{"formula": "chalcopyrite CdGeAs2", "sg": "I-42d", "xc": "LDA", "elastic constant C33 [GPa]": 86.5, "elastic constant C44 [GPa]": 41.9, "elastic constant C66 [GPa]": 41.2, "lab value": "C33 86.6 GPa (single crystal), C44 42.1 GPa (chalcopyrite, single crystal, 290 K, ultrasonic wave velocity), C66 40.8 GPa (tetragonal, single crystal, 298 K)"}
{"formula": "hcp Mg", "sg": "P63/mmc", "xc": "HSE06+D3", "elastic constant C33 [GPa]": 86.3, "elastic constant C44 [GPa]": 26.6, "elastic constant C66 [GPa]": 21.6, "lab value": "C33 61.35 GPa (single crystal, 300 K), C44 16.39 GPa (hcp, single crystal, 298 K), C66 16.8 GPa (hcp, single crystal, from (c11-c12)/2)"}
{"formula": "rock salt AgBr", "sg": "#225", "xc": "r²SCAN+D4", "elastic constant C33 [GPa]": 72.4, "elastic constant C44 [GPa]": 7.2, "elastic constant C66 [GPa]": 7.2, "lab value": "C44 7.65 GPa (195 K)"}
{"formula": "2H-GaS", "xc": "GGA-PBEsol", "elastic constant C33 [GPa]": 10.9, "elastic constant C44 [GPa]": 3.9, "elastic constant C66 [GPa]": 41.5, "lab value": "C33 36.4 GPa (β, neutron scattering), C44 8 GPa, C66 44.3 GPa (Brillouin scattering by Polian et al.)"}
{"formula": "spinel CdCr₂Se₄", "sg": "#227", "xc": "GGA-PBE", "elastic constant C33 [GPa]": 89.1, "elastic constant C44 [GPa]": 32.8, "elastic constant C66 [GPa]": 32.8}
{"formula": "CsCl-type AlCo", "xc": "rVV10", "elastic constant C33 [GPa]": 301, "elastic constant C44 [GPa]": 142, "elastic constant C66 [GPa]": 142}
{"formula": "V2AlC MAX phase", "sg": "P63/mmc", "xc": "rVV10", "elastic constant C33 [GPa]": 324, "elastic constant C44 [GPa]": 149, "elastic constant C66 [GPa]": 126}
{"formula": "PdCrO2", "sg": "R-3m", "xc": "optB86b-vdW", "elastic constant C33 [GPa]": 517, "elastic constant C44 [GPa]": 47.8, "elastic constant C66 [GPa]": 59.5}
{"formula": "spinel Co₃O₄", "xc": "optB88-vdW", "elastic constant C33 [GPa]": 304, "elastic constant C44 [GPa]": 92.5, "elastic constant C66 [GPa]": 92.5}
{"formula": "hcp Tl", "xc": "SCAN", "elastic constant C33 [GPa]": 53.8, "elastic constant C44 [GPa]": 7.4, "elastic constant C66 [GPa]": 2.4, "lab value": "C33 52.8 GPa (single crystal, 300 K), C44 7.27 GPa (alpha, hcp, single crystal, 295 K, adiabatic), C66 2.7 GPa (hcp, 300 K)"}
{"formula": "scheelite-type BaWO4", "sg": "I41/a", "xc": "LAK", "elastic constant C33 [GPa]": 91.3, "elastic constant C44 [GPa]": 30.5, "elastic constant C66 [GPa]": 39.0}
{"formula": "Cd2SiO4", "sg": "Fddd", "xc": "vdW-DF2", "elastic constant C33 [GPa]": 231, "elastic constant C44 [GPa]": 20.8, "elastic constant C66 [GPa]": 36.3}